{"compound": "Cr2SiO4", "space_group": "Fddd, #70", "method": "r2SCAN+U", "free path beyond which half of the heat is carried at 600 K by the Boltzmann equation in r2SCAN+U [nm]": 16.4, "share of the heat-carrying phonons' scattering that is by four-phonon collisions at 600 K by the Boltzmann equation in r2SCAN+U [%]": 20.1}
{"compound": "ZnAlBS4(110) slab", "space_group": "I-4, #82", "method": "r2SCAN+rVV10", "ionization energy [eV]": 6.62}
{"compound": "Mg2ZnS3", "space_group": "Cc, #9", "method": "r2SCAN+rVV10", "bulk modulus [GPa]": 67}
{"compound": "AgIn5Se8", "space_group": "P-42m", "lab value": "band gap = 1.1 eV (polycrystal, UV-vis absorption edge)", "method": "hybrid DFT (HSE06)", "calculated least direct gap [eV]": 1.25, "calculated band gap with spin-orbit coupling [eV]": 1.17}
{"compound": "Cs2PbO2", "space_group": "P-1", "method": "r2SCANh", "energy of formation [eV/atom]": -1.35}
{"compound": "ζ-Mn2N", "method": "DFT (r2SCAN)", "shear modulus [GPa]": 86, "Young's modulus [GPa]": 205}
{"compound": "Ba2Ti6O13", "space_group": "C2/m, #12", "method": "Meep, on r2SCAN+U with the gap of HSE06", "wire-grid extinction ratio at 248 nm [dB]": 15.5, "wire-grid transmittance at 248 nm [%]": 58}
{"compound": "ScPtGe", "space_group": "Pnma, #62", "method": "r2SCAN+rVV10", "shear modulus [GPa]": 56, "Young's modulus [GPa]": 149}
{"compound": "Zn2PtO4", "space_group": "Imma", "system": "(101) surface", "method": "r2SCAN+rVV10", "remark": "may be polar", "surface energy [J/m2]": 1.67}
{"compound": "ordered CdTe0.5S0.5", "space_group": "R3m, #160", "method": "derived from AMSET without the carriers' screening of phonons (r2SCAN's bands fitted to HSE06's, with spin-orbit coupling), and from the phonons' Boltzmann equation (r2SCAN+rVV10)", "peak figure of merit with electrons at 900 K for the lattice scaled from 300 K": 0.408}
{"compound": "LiVF5", "space_group": "C2/c", "method": "r2SCAN+U", "density [g/cm³]": 2.96, "energy above competing phases [meV/atom]": 14}
{"compound": "Fe5Ir7", "space_group": "Cmmm", "method": "DFT (r2SCAN)", "density [g/cm³]": 16.78, "energy above competing phases [meV/atom]": 112, "cohesive energy [eV/atom]": 6.16, "states at Fermi level [per eV per atom]": 0.71}
{"compound": "CeNiAl", "space_group": "P-62m, #189", "method": "DFT (r2SCAN)", "calculated band gap [eV]": 0.00}
{"compound": "coesite (SiO2)", "space_group": "C2/c", "method": "r2SCAN+rVV10", "net moment [μB/atom]": 0.00}
{"compound": "CsErZnSe3", "space_group": "Cmcm", "lab value": "optical gap = 2.56 eV (for the face normal to the 10.9 Å axis, at an unstated temperature, by optical absorption, on a single crystal)", "method": "HSEsol", "remark": "4f levels left out", "calculated band gap [eV]": 2.97}
{"compound": "CaH4P2O8", "space_group": "P-1, #2", "method": "hybrid DFT (HSE06)", "calculated band gap [eV]": 7.83}
{"compound": "MgMn2(PO4)2F2", "space_group": "P-1", "method": "hybrid DFT (HSE06)", "remark": "without scattering by spins", "lattice thermal conductivity along a at 300 K by the Boltzmann equation in HSE06 [W/(m K)]": 6.65, "lattice thermal conductivity along b at 300 K by the Boltzmann equation in HSE06 [W/(m K)]": 9.60, "lattice thermal conductivity along c at 300 K by the Boltzmann equation in HSE06 [W/(m K)]": 5.27, "mean lattice thermal conductivity with one isotope of each element at 300 K by the Boltzmann equation in HSE06 [W/(m K)]": 6.75, "lattice thermal conductivity in its best direction at 300 K by the Boltzmann equation in HSE06 [W/(m K)]": 9.63}
{"compound": "Sc2O2S", "space_group": "P63/mmc, #194", "method": "hybrid DFT (HSE06)", "calculated least direct gap [eV]": 3.79}
{"compound": "BaZrTe3", "space_group": "Pnma, #62", "method": "hybrid DFT (HSE06)", "net moment [μB/atom]": 0.00}
{"compound": "Mg2Zn3SeS4", "space_group": "Cmc21, #36", "method": "DFT (r2SCAN)", "electronic permittivity": 4.82, "lowest optical vibration at Γ [cm⁻¹]": 69, "highest vibration at Γ, with the longitudinal shift [cm⁻¹]": 408}
{"compound": "ordered W0.875Mo0.125Se2", "space_group": "P-6m2, #187", "method": "r2SCAN+rVV10", "density [g/cm³]": 8.86, "energy above competing phases [meV/atom]": 0, "cohesive energy [eV/atom]": 5.13}
{"compound": "Ga2GeTe", "space_group": "I-42d, #122", "method": "r2SCAN with spin-orbit coupling", "inversion energy by r2SCAN (negative if inverted) [eV]": 0.68}
{"compound": "MgHg2CdSe4", "space_group": "I-42m", "method": "r2SCAN+rVV10", "density [g/cm³]": 6.32, "energy above competing phases [meV/atom]": 28, "cohesive energy [eV/atom]": 2.58}
{"compound": "CaAu2In", "space_group": "P63/mmc, #194", "system": "wavelength: 633, thickness: 10", "method": "DFT (r2SCAN)", "yellowness b*": 21, "chroma C*": 21, "share of sunlight that a flat surface absorbs [%]": 27, "transmittance of daylight through a film 10 nm thick [%]": 45, "width of the hyperbolic range of photon energy [eV]": 0.00, "contrast of the reflectance between polarisations at 633 nm [points]": 24}